C6H4N2O6 (P21/c): calculated and measured properties

Volume. In the lab it is 10.29 Å³/atom (293 K, diffraction). Calculations give 9.6 Å³/atom with r2SCAN+rVV10.